## Ba2ScTaO6 (P4/mmm)
PBEsol results
computed band-gap energy: 1.01 eV
expt.: Ba2ScTaO6 (Fm-3m): band gap 4.66 eV (powder, diffuse reflectance)

## Zr2TaMoSi4 (Pmm2, no. 25)
AM05 results
mean density of states in a window of roughly ±0.2 eV centred on EF: 0.524 states/eV per atom

## Pb4SSe2Te (Pm, no. 6)
LDA results
computed band-gap energy: 0.15 eV

## Ta3VN4O4 (Cm, no. 8)
PBEsol results
formation energy from the elements: -1.86 eV/atom